Calculated properties

With DFT (PBEsol), we obtain for KTaO3 (potassium metatantalate) (Pm-3m, No. 221) (at a pressure of 2 GPa) (remark: without LO-TO splitting) a highest phonon wavenumber at q = 0 (without LO–TO splitting) of 546 cm-1. In the lab, KTaO3 (cubic perovskite, Pm-3m) at ambient pressure shows a highest zone-centre phonon of 838 cm⁻¹ (232 K, infrared reflectance). Calculations on cubic zinc telluride (biaxially strained by +1% in the (001) plane, cell otherwise fixed) with LAK yield a computed band gap E_g of 1.7 eV. In experiments on unstrained ZnTe (F-43m), the band gap is 2.26 eV (298 K). Calculations on rock-salt NaF (Fm-3m) with DFT (PBEsol) yield a polycrystalline shear modulus in the Voigt-Reuss-Hill approximation of 31.49 GPa, an aggregate Young's modulus Y (VRH) of 77.74 GPa, a C11 of 102.8 GPa, a C12 of 21.77 GPa, a C44 of 26.59 GPa and a Voigt-Reuss-Hill Poisson ratio ν_VRH of 0.234. When it is measured, the shear modulus is 31 GPa (rocksalt), the Young's modulus is 76 GPa, the C11 is 97 GPa (NaCl type, single crystal, 300 K), the C12 is 24.3 GPa (300 K), the C44 is 28 GPa (single crystal) and the Poisson's ratio is 0.233 (298 K, adiabatic, Hill average of single-crystal elastic constants, ultrasonic). With GW (G0W0 from PBE), we obtain for rutile SnO2 (P42/mnm) a computed minimum direct band gap of 2.405 eV. When it is measured, the band gap is 3.6 eV (bulk). Calculations on zinc-blende gallium monoarsenide with DFT (PBE) yield a volume of 24 Å^3/atom. In experiments on it, the volume is 22.59 Å³/atom (diffraction). With r2SCAN meta-GGA, we obtain for beta-cristobalite silicon(IV) oxide (I-42d, No. 122) (biaxial ε_∥ = +3%, (001) plane) a computed minimum direct band gap of 6.336 eV. Experiment gives unstrained SiO2 (P42/mnm) an optical gap of 8.75 eV (single crystal, 290 K, optical absorption threshold). Calculations on GaB3As4 (P-43m, No. 215) with DFT (PBE) yield an E_mix (ref. GaAs and BAs, both F-43m) of 173.1 meV atom⁻¹. With DFT (PBEsol), we obtain for B1 lithium fluoride a polycrystalline shear modulus in the Voigt-Reuss-Hill approximation of 53.64 GPa, an aggregate Young's modulus Y (VRH) of 129.8 GPa, a C11 of 132.4 GPa, a C12 of 45.59 GPa, a C44 of 61.82 GPa and a Voigt-Reuss-Hill Poisson ratio ν_VRH of 0.210. Experiment gives it a shear modulus of 48 GPa (cubic, polycrystal, 293 K, isotropic average from single-crystal data), a Young's modulus of 110 GPa, a C11 of 111.2 GPa (single crystal, 300 K, adiabatic), a C12 of 42.6 GPa (single crystal, 293 K, ultrasonic), a C44 of 63 GPa (rock-salt, single crystal, 293 K) and a Poisson's ratio of 0.225. Calculations on L12 PbPt3 (Pm-3m, No. 221) with r2SCAN meta-GGA yield a near-Fermi-level density of states (DOS, window half-width ≈ 0.2 eV) of 0.280 states/eV per atom and a mean Fermi velocity ⟨v_F⟩ of 3.050 10⁵ m/s. Calculations on KI (Fm-3m) with DFT-LDA yield a polycrystalline shear modulus in the Voigt-Reuss-Hill approximation of 7.38 GPa, an aggregate Young's modulus Y (VRH) of 19.22 GPa, a C11 of 40.85 GPa, a C12 of 3.87 GPa and a C44 of 3.54 GPa. In the lab, it shows a shear modulus of 6.2 GPa (cubic), a Young's modulus of 15 GPa (polycrystal, 298 K), a C11 of 27.6 GPa (NaCl structure, single crystal, 298 K, adiabatic, ultrasonic), a C12 of 4.3 GPa (cubic, single crystal, 298 K) and a C44 of 3.73 GPa (NaCl type, single crystal, 298 K, adiabatic). With DFT (PBEsol), we obtain for B2 BePd (Pm-3m, No. 221) a volume of 11 Å^3/atom. Experiment gives it a volume of 11.13 Å³/atom (diffraction). Calculations on δ′-niobium(III) nitride (P6_3/mmc, No. 194) (biaxial ε_∥ = -2.4%, (0001) plane) with DFT (PBEsol) yield a volume of 10 Å^3/atom. As measured, unstrained NbN (P63/mmc) has a volume of 10.55 Å³/atom (diffraction). With DFT (PBEsol), we obtain for B1 titanium(IV) carbide (biaxial ε_∥ = +0.8%, (110) plane) (remark: without LO-TO splitting) a highest phonon wavenumber at q = 0 (without LO–TO splitting) of 542 cm-1. With DFT-LDA, we obtain for Li2CAs2 (I4/mmm, No. 139) a volume of 25 Å^3/atom. With DFT (PBEsol), we obtain for NbIr3 (Pm-3m) a bulk modulus of 349 GPa. With HSEsol, we obtain for ordered AlP0.5As0.5 (P-4m2, No. 115) a computed minimum direct band gap of 2.064 eV.